DFT results

crystal & symmetry & system & method & calculated direct band gap [eV] & measured \\
\hline
BaCaHf2O6 & I4mm & - & PW91 & 3.690 & - \\
Sb2Se2Te & - & free-standing 2D crystal & SCAN & 1.104 & - \\
Sc2InAlN4 & P4/mmm & - & rSCAN & 1.251 & - \\
Zr2As3PS12 & Pm & +0.75% shear strain between [001] and [010] & r2SCAN+D3(BJ) & 1.662 & - \\
InGaSSe & P3m1 & - & HSE06@PBE & 1.211 & - \\
BN & P-6m2 & - & HSE06 & 5.843 & BN (hexagonal (h-BN), P63/mmc): smallest direct gap = 6.45 eV (film, doped, 300 K, photocurrent excitation spectroscopy) \\
ZrSi5N8 & I-4 & - & GFN1-xTB (tight binding) & 1.895 & - \\
Zn2SiGeP4 & Pc & +2.4% (010) biaxial strain & PBEsol & 0.984 & - \\
AlNbO4 & P-4m2 & under 20 GPa pressure & HSE06@PBE & 4.511 & - \\
Ir2Cl3Br3 & Pm & - & LDA & 1.078 & - \\
PbSiP2 & P3m1 & - & r²SCAN & 1.323 & - \\
Ga5AlSb6 & R3 & - & HSE06@PBE & 0.688 & - \\